Formula  Space group  Case  Method  Remark  Result  measured
rhombohedral Pb$_{4}$GeS$_{2}$Se$_{3}$  R-3m  -1% isotropic strain within the (11-20) plane  DFT-PBEsol  -  calculated electronic band gap 0.00 eV  -
cubic ReRb$_{2}$Cl$_{6}$  Fm-3m  -  evGW@r2SCAN  -  absorption edge at α = 10 μm⁻¹ 6.376 eV; optical reflectivity at a wavelength of 589 nm 7.024 %; RI at 589 nm 1.721; optical constant k at λ = 589 nm 0.000; RI at 193 nm 2.474; optical constant k at λ = 193 nm 0.213  -
C14H14N4S4  P-1  -  r2SCAN+D3(BJ)  -  ρ 1.561 g/cm3; mean nearest-neighbour (NN) spacing 1.200 Å; cell length a 4.926 Å; b-axis lattice constant 9.138 Å; cell length c 9.266 Å; first-shell ⟨d⟩ at the S site 1.688 Å  -
orthorhombic AuAg$_{5}$La$_{4}$  Amm2  -  DFT-PBEsol  -  mean atomic volume 24.9 Å^3/atom  -
monoclinic Ca$_{8}$Te$_{3}$SeF$_{8}$  C2/m  -  DFT-HSE06  -  calculated minimum direct band gap 2.529 eV  -
cubic Pd$_{4}$MnSc  F-43m  -  DFT-r2SCAN  -  E$_{form}$ -0.49 eV atom⁻¹  -
CaCuAuSn2  P1  -  DFT-PBEsol  -  E$_{form}$ -0.43 eV atom⁻¹  -
monoclinic C$_{28}$H$_{20}$F$_{4}$N$_{6}$  P2$_{1}$/m  -  optPBE-vdW  doubtful: the cell isn't fully relaxed  calculated minimum direct band gap 0.070 eV  optical gap = 0.81 eV (optical charge-transfer band)
monoclinic ordered TiW$_{0.5}$Mo$_{0.5}$C$_{2}$  C2/m  -  DFT-r2SCAN  -  calculated electronic band gap 0.00 eV  -
hexagonal SnPt  -  -  DFT-r2SCAN  -  electronic density of states near the Fermi level (within about 0.2 eV) 0.346 states/eV per atom; mean magnitude of the group velocity on the Fermi surface 10.34 10⁵ m/s; modulus of rigidity (Hill average) 48.65 GPa; isotropic Young's modulus in the Voigt–Reuss–Hill (VRH) scheme 131.3 GPa; c$_{11}$ 187.8 GPa; c$_{12}$ 133.9 GPa  -
tetragonal Bi$_{4}$CoFe$_{4}$  I4/m  -  DFT-r2SCAN  -  magnetization M 1.38 Bohr magnetons per atom  -
monoclinic Ni$_{3}$PdZr$_{3}$As$_{4}$  Pm  -  SOGGA  -  mean atomic volume 16.1 Å^3/atom  -